Cs11Tl6Cl29 (C2/m): theory against experiment

### Volume
| source | value | notes |
|---|---|---|
| measured | 32.17 Å³/atom | diffraction |
| r2SCAN+rVV10 | 31.33 Å³/atom | calculated |